First-principles data

Compound, Space group, Case, Method, Remark, Result, measured
ZrHf2S5Se, P3m1, "Cl substitutional on Se, 1/4 substitution", r2SCAN+D3(BJ), doubtful, total magnetic moment per cell 0.323 Bohr magnetons; largest local magnetic moment (spin contribution) 0.028 Bohr magnetons, -
CdBiO2Cl, P21/m, -, r2SCAN+D3(BJ)-ATM, -, formation energy from the elements -1.42 eV atom⁻¹, -
zinc-blende CdTe, F-43m, -, DFT (PBE), -, calculated electronic band gap 0.74 eV, band gap 1.45 eV (298 K)
Al2SrSi2 (11-20) surface, P-3m1, film thickness 8.4 Å, DFT (PBE), -, conduction band minimum below the vacuum level 3.18 eV, -
ilmenite-type NbLiO3 (0001) surface, -, film thickness 4.7 Å, DFT (PBEsol), -, conduction band minimum below the vacuum level 2.55 eV, NbLiO3 (R3c): electron affinity 1.5 eV
beta-Si3N4, P63/m, "(0001) surface, 5.9 Å film", SevenNet-0 (machine-learned potential), -, surface energy σ 2.64 J m⁻², Si3N4 (phase not stated): mean surface energy 1.8 J/m² (clean powder surface)
FeZr6S2, P-62m, -, r2SCAN meta-GGA, -, D(E) averaged from about 0.4 eV below to about 0.4 eV above E_F 0.751 states/eV per atom, -
InLiRbCsCl6, F-43m, -, revPBE, doubtful, harmonic mean of the directional hole effective masses 1.382 m0, -
Cd3SSeTe, Cm, -, Stillinger-Weber (force field), -, incompressibility 51 GPa, -
chalcopyrite ZnGeAs2, I-42d, -, AM05, -, calculated widest gap in the density of states around E_F 0.214 eV; calculated energy separation between the highest filled and lowest empty states 0.214 eV, band gap 1.16 eV (chalcopyrite)
Ga2PAs, Pm, "Se substitutional on As (site 1 of 3), 1/6 substitution", DFT-LDA, -, calculated widest gap in the density of states around E_F 0.705 eV; calculated energy separation between the highest filled and lowest empty states 0.000 eV, "undoped GaP0.5As0.5 (alloy, F-43m): band gap 2.05 eV"
wurtzite InN, P63mc, -, DFT (PBEsol), -, mean atomic volume 15.5 A^3/atom, volume 15.39 Å³/atom (diffraction)